| Compound | Symmetry | Case | observed | Method | Remark | Result |
|---|---|---|---|---|---|---|
| Zn4Li4As3P | Cm | - | - | r2SCAN+D3(BJ)-ATM | - | average volume per atom 15.9 A^3/atom |
| AgPdGa intermetallic | P-6m2 | lattice fixed to that of MgPdGa | - | hybrid DFT (HSE06) | - | lowest optical phonon frequency at Γ (imaginary shown as negative) 13.74 cm^-1 |
| Ti2NiAg intermetallic | P4mm | - | - | SCAN | - | electronic density of states near the Fermi level (within about 0.2 eV) 0.593 states/eV per atom; Fermi velocity averaged over the Fermi surface 3.455 10⁵ m/s |
| TaB3 | C2/m | - | - | DFT (r2SCAN) | - | ρ 9.012 g/cm³; average nearest-neighbor distance ⟨d_NN⟩ 1.884 angstrom; unit-cell edge length a 8.391 angstrom; lattice parameter b 3.032 angstrom; unit-cell parameter c 6.203 angstrom; β angle of the conventional unit cell 94.76 ° |
| Sc3Au2Zn3 intermetallic | P-62m | - | - | DFT (r2SCAN) | - | electronic density of states near the Fermi level (within about 0.2 eV) 0.727 states/eV per atom |
| InZn2NO2 | Cmc2_1 | - | - | DFT (PBEsol) | - | bulk modulus K 136 GPa |
| barium gold phosphide BaAu2P4 | Fddd | (010) in-plane biaxial strain of +2% | - | hybrid DFT (HSE06) | without LO-TO splitting | highest phonon wavenumber at q = 0 (without LO–TO splitting) 470 cm^-1 |
| zirconium zinc germanide ZrZn2Ge | P4/mmm | - | - | DFT (r2SCAN) | - | ρ 7.456 g/cm³; average nearest-neighbor distance ⟨d_NN⟩ 2.801 angstrom; unit-cell edge length a 3.961 angstrom; unit-cell parameter c 4.183 angstrom; Zr-site bond length averaged over the 12 nearest neighbours 2.854 angstrom |
| Sn2HfGeO8 | C2/m | - | - | OFR2 | - | harmonic mean of the directional hole effective masses 1.629 m₀ |
| zinc-blende CdSe | F-43m | - | band gap 1.7 eV (zincblende, 300 K) | GLLB-SC | - | theoretical band gap 1.38 eV |
| rhombohedral WS2 | - | - | optical gap 2.07 eV (3R) | r2SCAN+rVV10 | - | theoretical band gap 1.17 eV |
| ScSiTe3 | P-31m | - | - | HSE06+D3(BJ) | - | E_form -0.82 eV per atom |
| Ga7InSe6S2 | P3m1 | uniaxial [11-20] strain of +2%, laterally clamped | - | MACE-MPA-0+D3(BJ) (machine-learned potential) | without LO-TO splitting | highest phonon wavenumber at q = 0 (without LO–TO splitting) 301 cm^-1 |
| rubidium zirconium bromide Rb2ZrBr6 | I4/m | - | - | GW (G₀W₀@HSE06) | - | theoretical band gap 5.32 eV |
| InB3SbAs3 | Pm | - | - | DFT (r2SCAN) | without LO-TO splitting | highest phonon wavenumber at q = 0 (without LO–TO splitting) 659 cm^-1 |
| nickel boride NiB | Pnma | - | NiB (Cmcm): formation enthalpy -46 kJ/mol (quoted from thermochemical reference data) | SCAN | - | E_form -0.24 eV per atom |
| barium gallium oxide BaGa2O4 | P6_322 | - | - | hybrid DFT (HSE06) | - | conduction-band effective mass 0.38 m₀ |
| VAl intermetallic | Cmmm | - | - | DFT (PBEsol) | - | E_form -0.22 eV per atom |
| mercury lead tin telluride HgPb2Sn3Te6 | C2/m | - | - | PET-OMat-S (machine-learned potential) | - | lowest optical phonon frequency at Γ (imaginary shown as negative) 15.16 cm^-1 |
| potassium gold silicide KAuSi2 | P4/mmm | - | - | DFT (r2SCAN) | - | conduction-band effective mass 0.39 m₀ |
| CaYIrRh3 | R3m | - | - | DFT (PBEsol) | - | electronic density of states near the Fermi level (within about 0.4 eV) 0.822 states/eV per atom; arithmetic mean of the Voigt and Reuss shear moduli 69.86 GPa; Hill-averaged Young's modulus 184.2 GPa; maximum zone-centre phonon frequency ω_max of the modelled cell 264.5 cm^-1; formation energy referenced to the F-43m phases of CaYIr4 and CaYRh4 -5.240 meV per atom; VRH Poisson's ratio 0.319 |
| PtRh4Au4 intermetallic | I4/mmm | - | - | DFT (PBEsol) | - | longitudinal wave velocity of the polycrystalline aggregate 4.286 km/s; isotropic aggregate V_S 1.982 km/s; Θ_D (elastic) 268.0 K |
| TaGa2AsO8 | Cmmm | - | - | r2SCAN+D3(BJ) | - | average volume per atom 10.1 A^3/atom |
| half-Heusler HfPtGe | F-43m | - | - | DFT (PBEsol) | - | elastic stiffness coefficient c44 83.68 GPa; VRH Poisson's ratio 0.324; longitudinal wave velocity of the polycrystalline aggregate 4.419 km/s; isotropic aggregate V_S 2.254 km/s; Θ_D (elastic) 282.2 K |
| rubidium potassium calcium arsenide RbKCa2As2 | P4mm | - | - | hybrid DFT (HSE06) | - | E_form -0.95 eV per atom |
| nickel tin antimonide Ni10SnSb | C2/m | - | - | hybrid DFT (HSE06) | - | theoretical band gap 0.00 eV |
| K2AsBr5 | C2 | - | - | rMS-RPBEl | - | theoretical E_g (direct) 2.677 eV |
| iron germanide FeGe2 | I4/mcm | (110) in-plane biaxial strain of +2.4% | - | SevenNet-0 (machine-learned potential) | - | total energy per atom referenced to zero strain 3.190 meV per atom; average in-plane normal stress (+ tensile, − compressive) 0.887 GPa |
| Mg2AgInSe4 | I-42m | -1.5% biaxial strain in the (100) plane | - | EV93 | - | relative permittivity ε_r (electronic contribution, averaged over directions) 5.499; static refractive index n(0) averaged over directions 2.345 |
| CoCuAl2 | Imm2 | - | - | GAM | doubtful: it relaxed to a cell whose proportions differ from the given one's by over 8%; without LO-TO splitting | highest phonon wavenumber at q = 0 (without LO–TO splitting) 397 cm^-1 |
| GaAlO2Cl2 | Pmm2 | - | - | SevenNet-l3i5+D3(BJ) (machine-learned potential) | - | bulk modulus K 43 GPa |
| GaAlSrS2Se2 | Ama2 | - | - | CAM-B3LYP | doubtful: it includes the strain energy of another functional's geometry | formation energy referenced to the Cccm phases of SrGa2S2Se2 and SrAl2S2Se2 1.479 meV per atom |